With DFT-PBE, we obtain for HfSiO4 [F-43m] a computed bandgap energy of 4.75 eV. Experimentally, HfSiO4 (amorphous) has a band gap of 6.0 eV.

With DFT-r2SCAN, we obtain for InGa2AlP4 [Cm, No. 8] a computed bandgap energy of 1.53 eV.

With DFT-PBE, we obtain for Mn3Co3AsP2 [P-62m, No. 189] a computed bandgap energy of 0.00 eV.

With HSE06@PBE, we obtain for the (11-20) facet of RbYS2 [R-3m, No. 166] (6.1 Å film) a computed bandgap energy of 3.01 eV. Experiment gives RbYS2 (R-3m) a band gap of 4.04 eV (doped, band edge in photoluminescence excitation).

With DFT (LDA), we obtain for Ta2CuAl [Pmmm, No. 47] a computed bandgap energy of 0.00 eV.

With optB88-vdW, we obtain for the (11-20) facet of MoRu [P-6m2, No. 187] (5.5 Å film) a computed bandgap energy of 0.00 eV. When bulk Mo0.5Ru0.5 (alloy) is measured, the band gap is 0 eV (a metal, no gap).

Calculations on the (110) facet of BaSrO2 [P4/mmm, No. 123] (8.0 Å film) with PBE0@PBE yield a computed bandgap energy of 3.83 eV.

With DFT-PBE, we obtain for the (11-20) surface of LaY [P3m1] (5.5 Å film) a computed bandgap energy of 0.00 eV. In experiments on bulk LaY (phase not stated), the band gap is 0 eV (a metal, no gap).